1. GaAcCaO4 (No. 107): PBEsol V/N 13 Å³/atom
2. Hg2CuBS4 (No. 82): HSE12s electron effective mass m* 0.17 m0
3. Mg2BaO3 (No. 71), biaxially strained by +1.6% in the (100) plane: r²SCAN cell parameter a 3.541 Å, b 4.231 Å, lattice parameter c 10.73 Å, ρ 4.835 g/cm³, average nearest-neighbor distance 2.163 Å, min. Ba–1NN distance 2.758 Å
4. ZnMgHg4SeTe5 (No. 8): HSE06 electron effective mass m* 0.05 m0
5. C49-titanium disilicide: PBEsol+DMFT highest long-lived on-site d-electron moment in the paramagnetic (PM) phase 0.025 μ_B, largest instantaneous d-electron local moment 1.632 μ_B, quasiparticle mass enhancement 1/Z 1.099
6. MoTaAlC (P-6m2): HSE06 (remark: doubtful: it includes the strain energy of another functional's geometry) formation energy from the elements -0.4 eV per atom
7. mercuric telluride (HgTe) (No. 136), biaxially strained by +1.5% in the (001) plane: SevenNet-0 (machine-learned potential) (remark: without LO-TO splitting) highest phonon wavenumber at q = 0 (without LO–TO splitting) 122 cm^-1 [observed: HgTe (zinc blende, F-43m): highest zone-centre phonon 116 cm⁻¹ (film, 1.5 K, resonant Raman scattering)]
8. Au3Ba2 (No. 166): r²SCAN c-axis resistivity scaling figure of merit (ρ_0λ) 25.00 10⁻¹⁶ Ω m²
9. Zr2Sn (I4/mcm): PBEsol (remark: without LO-TO splitting) highest phonon wavenumber at q = 0 (without LO–TO splitting) 258 cm^-1
10. B3N2P (No. 119), at p = 9 GPa: r²SCAN V/N 7 Å³/atom
11. SnSiO4 (I-4), -3.6% uniaxial strain along [100], other dimensions held: HSE06 average nearest-neighbor distance 1.671 Å, min. O–1NN distance 1.619 Å, longest O bond length in the first coordination shell 1.622 Å
12. Sc2GaAlN4 (P4/mmm), at 4.5 GPa: r²SCAN V/N 10 Å³/atom
13. ZrHfCo2Mn2Si4 (No. 21): PBEsol V/N 13 Å³/atom
14. BiSnIn (No. 216): HSE06 V/N 34 Å³/atom
15. TiNbSi4 (No. 12): PET-OMAD-S (machine-learned potential) V/N 14 Å³/atom
16. Au5Si (No. 189): PBEsol formation energy from the elements 0.1 eV per atom
17. ZrTaSi (I4/mmm): HSE06 density of states within about 0.2 eV of the Fermi energy 0.345 states/eV per atom, Voigt–Reuss–Hill shear modulus 76.93 GPa, E_Hill 200.3 GPa, second-order elastic constant C11 220.8 GPa, second-order elastic constant C12 187.1 GPa, second-order elastic constant C13 89.81 GPa
18. Cu2NiPt (No. 123): LDA density of states within about 0.2 eV of the Fermi energy 1.178 states/eV per atom
19. Cs3PS3 (No. 160), +0.75% uniaxial strain parallel to [1-100]: r²SCAN wavenumber of the lowest-lying optical phonon at the Brillouin zone centre (negative if imaginary) 39.69 cm^-1, average ε_∞ 3.672, orientationally averaged refractive index in the long-wavelength limit 1.916
20. AuLaSeTe (No. 166): mBEEF density of states within about 0.2 eV of the Fermi energy 0.029 states/eV per atom
21. LaMnPb (P4/nmm): TM (remark: not the ground state) density of states within about 0.2 eV of the Fermi energy 0.792 states/eV per atom, near-E_F spin polarization -29.61 %, largest single-site spin moment (m_max) 3.730 μ_B
22. Bi4PtPd3La4 (No. 215): r²SCAN V/N 28 Å³/atom
23. L12 Pd3Fe (No. 221), biaxially strained by +4.5% in the (110) plane: SevenNet-l3i5 (machine-learned potential) (remark: without LO-TO splitting) highest phonon wavenumber at q = 0 (without LO–TO splitting) 242 cm^-1
24. cesium peroxide (CsO) (No. 64), ε = +2.25% along [010], all other strain components zero: GAM energy relative to the unstrained structure 1.229 meV atom⁻¹, uniaxial stress (tension positive) 0.770 GPa
25. monoclinic hafnia (No. 14), at p = 4 GPa: PET-OMAD-S (machine-learned potential) (remark: without LO-TO splitting) highest phonon wavenumber at q = 0 (without LO–TO splitting) 755 cm^-1 [observed: HfO2 (P21/c) at ambient pressure: highest zone-centre phonon 773 cm⁻¹ (Raman scattering)]
26. Pd2PtIn3 (P-3m1): SevenNet-0 (machine-learned potential) formation energy from the elements -0.5 eV per atom
27. CoPdFe2Mn2 (No. 10): optPBE-vdW density of states within about 0.2 eV of the Fermi energy 1.155 states/eV per atom, near-E_F spin polarization -0.34 %, largest single-site spin moment (m_max) 3.036 μ_B
28. Ba2F2ClBr (No. 99): M11 calculated band gap 11.2 eV
29. Li2RbCsBrCl3 (No. 8): PET-MAD-S 1.6 (machine-learned potential) wavenumber of the lowest-lying optical phonon at the Brillouin zone centre (negative if imaginary) 38.56 cm^-1
30. W5AlTa4 (No. 123), biaxially strained by -0.5% in the (001) plane: PBEsol V/N 16 Å³/atom
31. Cd4MgS5 (R3m): r²SCAN formation energy from the elements -1.0 eV per atom
32. Nb2Ni2GeSi (P4mm): WC density of states within about 0.2 eV of the Fermi energy 0.829 states/eV per atom